Formula, Symmetry, Case, experiment, Theory, Remark, Result
barium copper phosphide (Ba2CuP2), No. 36, +1.5% [100]/[001] shear strain, -, DFT (PBEsol), -, DOS near E_F (about ±0.2 eV) 0.618 states/eV per atom; total energy per atom referenced to zero strain 0.343 meV/atom; τ 0.255 GPa
CsAs4N3O6, P6/mmm, +1.8% shear strain between [1-100] and [11-20], -, DFT (PBEsol), -, CBM effective mass 0.44 m_0
sodium lithium nickel hydride (Na2LiNiH6), No. 225, -, -, DFT-LDA, -, DOS near E_F (about ±0.2 eV) 0.253 states/eV per atom; polycrystalline shear modulus in the Voigt-Reuss-Hill approximation 33.04 GPa; modulus of elasticity (Hill average) 79.60 GPa; elastic tensor component C11 92.20 GPa; elastic tensor component C12 21.23 GPa; elastic tensor component C44 31.51 GPa
IrSeF, No. 156, -, -, rev-vdW-DF2, -, V/N 17 A^3/atom
Cs4Te3Se, No. 6, -, -, r2SCAN meta-GGA, -, lattice parameter a 6.192 Å; unit cell dimension b 4.984 Å; lattice parameter c 11.55 Å; theoretical density 4.628 g/cm3; average nearest-neighbor distance ⟨d_NN⟩ 3.251 Å; lattice parameter β (conventional cell) 90.80 deg
intermetallic Pd2Pt2Ni3, No. 65, -, -, MACE-MPA-0 (machine-learned potential), -, frequency of the lowest Γ-point optical mode (negative values denote imaginary frequencies) -35.23 cm^-1
BaCrO4, I41/a, -, BaCrO4 (Pnma): volume = 15.38 Å³/atom (diffraction), r2SCAN meta-GGA, -, V/N 16 A^3/atom
indium gallium aluminum phosphide (InGaAlP3), No. 156, -, -, r2SCAN meta-GGA, -, frequency of the lowest Γ-point optical mode (negative values denote imaginary frequencies) 62.98 cm^-1
intermetallic Sc3Co2Zn, No. 123, -, -, DFT (PBEsol), -, elastic tensor component C13 79.94 GPa; elastic tensor component C33 156.6 GPa; elastic tensor component C44 54.80 GPa; Hill-averaged Poisson ratio 0.292; polycrystalline longitudinal sound velocity 5.563 km/s; shear sound speed (polycrystalline) 3.017 km/s
hafnium ruthenium germanide (HfRuGe), No. 187, at the lattice parameters of NbRuGe, -, r2SCAN meta-GGA, -, elastic Debye temperature θ_D 313.9 K
W4AlGeC2, No. 187, -, -, HSEsol, -, elastic tensor component C33 410.1 GPa; elastic tensor component C44 119.9 GPa; Hill-averaged Poisson ratio 0.302; polycrystalline longitudinal sound velocity 5.322 km/s; shear sound speed (polycrystalline) 2.835 km/s; elastic Debye temperature θ_D 401.1 K
intermetallic MnCo2In3, No. 123, -, -, SevenNet-0 (machine-learned potential), -, polycrystalline shear modulus in the Voigt-Reuss-Hill approximation 19.95 GPa; modulus of elasticity (Hill average) 56.18 GPa; elastic tensor component C11 124.2 GPa; elastic tensor component C12 85.26 GPa; elastic tensor component C13 97.78 GPa; elastic tensor component C33 105.1 GPa
intermetallic Y2Pt2In, No. 71, at the lattice parameters of Y2Ni2In, -, r2SCAN meta-GGA, -, average nearest-neighbor distance ⟨d_NN⟩ 2.715 Å; mean radius of the first coordination shell around the platinum site 2.577 Å
AgSbS, No. 62, -, -, SG4, -, ΔE_f 0.0 eV/atom
GeSi5, No. 13, ε_biax = +1% in the (001) plane, -, GFN1-xTB (tight binding), -, calculated energy gap 0.3 eV
L12 Ni3Fe, -, ε_biax = +4.5% in the (111) plane, "unstrained Ni3Fe (L1_2, Pm-3m): a = 3.555 Å", r2SCAN meta-GGA, -, lattice parameter a 3.592 Å; theoretical density 8.332 g/cm3; average nearest-neighbor distance ⟨d_NN⟩ 2.483 Å; minimum distance from Ni to its nearest neighbors 2.483 Å; maximum distance from Ni to its first-shell neighbors 2.596 Å; (111) out-of-plane strain -2.449 %
FeCo2Pt5Ni2, P2/m, -, -, HSE06 hybrid DFT, -, total magnetic moment per atom 1.2 μB/atom
In3Ga3Sb2As4, No. 156, -, -, PET-MAD-S 1.6 (machine-learned potential), without LO-TO splitting, highest Γ-point phonon frequency 260 cm^-1
MgCd7S5Se3, No. 156, -, -, DFT (PBEsol), -, hole effective mass (harmonic mean over directions) 0.316 m_0
intermetallic Ru3Co2NiAl2, No. 123, -, -, PET-OMat-S (machine-learned potential), -, V/N 13 A^3/atom
Sn2Ge2SSe3, No. 65, -, -, vdW-DF-cx, doubtful: it includes the strain energy of another functional's geometry, ΔE_f -0.4 eV/atom
technetium palladium oxide (TcPdO4), No. 14, -, -, DFT (PBEsol), -, V/N 11 A^3/atom
Zr4C2NO, No. 10, -, -, HSE06 hybrid DFT, doubtful: it includes the strain energy of another functional's geometry, E − E(Cmmm ordering) -20.07 meV/atom
Ir4Pt6Ni2CuAu3, No. 1, -, -, MACE-MPA-0 (machine-learned potential), -, V/N 15 A^3/atom
SrCu6As2, P4/mmm, -, -, PET-OMAD-S (machine-learned potential), -, frequency of the lowest Γ-point optical mode (negative values denote imaginary frequencies) 25.24 cm^-1
beryllium copper telluride (BeCu3Te4), No. 215, -, -, AM05, -, ΔE_f -0.1 eV/atom
intermetallic Zr2CrAg, No. 123, -, -, LAK, -, DOS near E_F (about ±0.2 eV) 0.920 states/eV per atom; mean Fermi velocity ⟨v_F⟩ 3.155 10⁵ m/s
scandium indium sulfide (Sc2InS), No. 166, -, -, PET-MAD-S 1.6 (machine-learned potential), -, bulk modulus B_0 73 GPa
Al4SnSiSe2, No. 82, -, -, r2SCAN meta-GGA, -, CBM effective mass 0.36 m_0
indium aluminum oxide (InAlO3), No. 161, ε_biax = -1.5% in the (0001) plane, -, PET-MAD-S 1.6 (machine-learned potential), -, total energy per atom referenced to zero strain 7.260 meV/atom; ⟨σ_∥⟩ (tension positive) -7.742 GPa
rubidium ytterbium oxide (RbYbO2), No. 166, -, -, r2SCAN meta-GGA, doubtful, hole effective mass (harmonic mean over directions) 0.988 m_0
LiTiHf2O6, I4/m, -, -, r2SCAN+SOC, -, DOS near E_F (about ±0.2 eV) 0.361 states/eV per atom